First-principles data

1. Mg5Ge(10-10) (R32, No. 155), 6.3 Å thick: PBEsol electronic density of states near the Fermi level (within about 0.2 eV) 0.446 states/eV per atom
2. HfScW2Mo2 (Imm2, No. 44): SCAN theoretical energy band gap 0.00 eV
3. kyanite (Al2SiO5): PBEsol+D3 theoretical largest eigenvalue gap in the neighborhood of the Fermi level 5.634 eV, theoretical ε(lowest unoccupied) − ε(highest occupied) 5.634 eV; vs expt.: band gap = 9.4 eV (kyanite, 300 K, normal-incidence specular reflectance)
4. ilmenite-type zinc metatitanate(0001) (R-3, No. 148), 4.6 Å thick: r²SCAN electron affinity 2.90 eV
5. C49 HfSi2 (Cmcm): PBE electronic density of states near the Fermi level (within about 0.2 eV) 0.230 states/eV per atom
6. KCo2SbAs (I4mm), (100) surface, 3.8 Å film: PBEsol electronic density of states near the Fermi level (within about 0.2 eV) 1.339 states/eV per atom
7. ZrTaC2(110) (P4/mmm, No. 123), 9.2 Å thick: MACE-MPA-0 (machine-learned potential) surface energy 1.94 J m-2
8. Bi3SbTe6 (Cm), sheet, 2 layers: PBE+D3(BJ) (remark: doubtful) E_vac − E_VBM 4.85 eV
9. MgZn2O3(11-20) (P3m1, No. 156), 8.1 Å thick: PBE+D3(BJ) electron affinity 3.97 eV
10. MoP, (11-20) film, about 10 Å thick, with C for the outermost P: PBE electronic density of states near the Fermi level (within about 0.2 eV) 0.666 states/eV per atom
11. ScZnAlO4 (R3m, No. 160): LDA stiffness matrix element C33 327.5 GPa, stiffness matrix element C44 64.91 GPa, VRH Poisson's ratio 0.336, aggregate compressional wave velocity VP 8.115 km s⁻¹, speed of sound (shear waves, polycrystal) 4.032 km s⁻¹, Debye temperature from elastic wave velocities 615.3 K
12. alumotantite (aluminum tantalate): PBEsol cell volume per atom 10.0 Å3/atom; vs expt.: volume = 10.06 Å³/atom (diffraction)
13. HgZnSe2 (R3m), neutral Zn vacancy, 28-atom cell, from the pure elements: LDA (remark: doubtful: it includes the strain energy of another functional's geometry) formation enthalpy 2.86 eV
14. W3MoSe5Te3 (P3m1, No. 156): HSE06@PBE theoretical largest eigenvalue gap in the neighborhood of the Fermi level 1.128 eV, theoretical ε(lowest unoccupied) − ε(highest occupied) 1.128 eV
15. vanadium nitride (P63/mmc, No. 194): PBE cell volume per atom 8.7 Å3/atom; vs expt.: VN (Fm-3m): volume = 8.82 Å³/atom (293 K, diffraction)
16. SrTaNO2(010) (Pmc21, No. 26), 5.7 Å thick: PBEsol mean NN distance 2.003 Å, z_max − z_min of the slab's atomic positions 4.197 Å, min. internuclear distance 1.817 Å
17. zirconium nitride(10-10) (P63/mmc, No. 194), 8.2 Å thick: PBEsol electronic density of states near the Fermi level (within about 0.2 eV) 0.382 states/eV per atom
18. h-gallium telluride, 2D slab, 3-layer slab: PBE+D3(BJ) energy of cleavage 0.31 J m-2
19. WMoTe4 (P-6m2, No. 187): MS2 theoretical largest eigenvalue gap in the neighborhood of the Fermi level 0.764 eV, theoretical ε(lowest unoccupied) − ε(highest occupied) 0.764 eV
20. Ti3Mo3C2P4 (P-3m1, No. 164), Ti_i^{0}, 48-site supercell: r²SCAN maximum host-atom displacement 1.800 Å
21. MgZn (P63/mmc), neutral Zn-on-Mg antisite (6-fold site), 36-atom cell, Zn-rich: PBEsol formation enthalpy -0.49 eV
22. Ge5HfN8 (I-4), Ga substituting for Ge (site 2 of 2), 1 in 10: PBEsol maximum atom-resolved spin moment 0.069 μB
23. Mg3Zn2CdO6 (P31m), (10-10) surface, 10.0 Å film: HSEsol E_vac − E_VBM 6.91 eV
24. MgZnSi2O6 (R3, No. 146), Sb_Si (site 1 of 2), 1 in every 8 substituted: PBE+D3 net spin magnetization integrated over the cell 0.999 μB, maximum atom-resolved spin moment 0.398 μB
25. Ruddlesden-Popper barium orthostannate(001) (I4/mmm, No. 139), 13.3 Å thick: PBEsol electron affinity 1.30 eV
26. In2AlGaSe2Te2 (Pm, No. 6), 2D slab, number of layers: 1: r2SCAN+D3(BJ) (remark: doubtful) electron affinity 4.37 eV
27. Ti6AlSiC4 (P-6m2, No. 187), H_i^{0}, 48-atom host supercell, chemical potentials taken from the elemental phases: r²SCAN formation enthalpy -0.21 eV
28. NbMoAs2 (P21/m), (010) surface, 5.2 Å film: PET-MAD-S 1.6 (machine-learned potential) surface energy 1.72 J m-2
29. NiCuAl3 (P3m1, No. 156), Si_Al (next to 6 Al, 2 Cu and 3 Ni), 1 in every 18 substituted: PET-OMAD-S (machine-learned potential) energy of substitution 0.39 eV
30. Mg3SSe2(10-10) (P-3m1, No. 164), 6.6 Å thick: LDA E_vac − E_VBM 4.38 eV
31. Na2Zn2S3(010) (P21/c, No. 14), 7.1 Å thick: SCAN electron affinity 2.11 eV
32. CaSc2CO2(100) (I4/mmm, No. 139), 3.9 Å thick: PBEsol electron affinity 1.82 eV